Computed values

Compound & Symmetry & Functional & Remark & Formation enthalpy [eV per atom] & experiment \\
\hline
monoclinic InAlGaSb3 & Cm & PET-MAD-S 1.6 (machine-learned potential) & - & -0.2 & - \\
orthorhombic HZO & Cmmm & LAK & doubtful: it includes the strain energy of another functional's geometry & -3.9 & - \\
antiperovskite Ni3ZnN & - & PBE & - & -0.1 & - \\
Pb2NbSnO6 & I4mm & PBE & doubtful: it includes the strain energy of another functional's geometry & -1.8 & - \\
hexagonal Ir2Si & P6_3/mmc & PBEsol & - & -0.4 & - \\
Cd2BeSeTe2 & P3m1 & revPBE+D3(BJ) & - & -0.2 & - \\
tetragonal Cu2InAlTe4 & I-4 & SevenNet-l3i5 (machine-learned potential) & - & -0.3 & - \\
trigonal HoCrTeO6 & P-31c & PBE+U & - & -2.5 & - \\
C14 ZrMn2 & P6_3/mmc & LDA & doubtful & -0.2 & formation enthalpy -74.1 kJ/mol (powder, high-temperature direct synthesis calorimetry) \\
monoclinic Sc6AlN7 & C2/m & PBEsol & - & -1.9 & - \\
CoNi2Cu & P2/m & LDA & doubtful: it includes the strain energy of another functional's geometry & 0.1 & - \\
In2SbAs & P-4m2 & SevenNet-l3i5 (machine-learned potential) & - & -0.2 & - \\
rhombohedral ScB4N5 & R3m & PET-OMat-S (machine-learned potential) & - & -0.9 & - \\
alpha-sodium disulfide & - & PBE & - & -0.8 & formation enthalpy -94.9 kcal/mol for Na2S2 (298 K) \\
Ca2AlBiO6 & Fm-3m & PBE & doubtful: it includes the strain energy of another functional's geometry & -2.1 & - \\
tetragonal B2AsN & P-4m2 & PET-OMAD-S (machine-learned potential) & - & 0.0 & - \\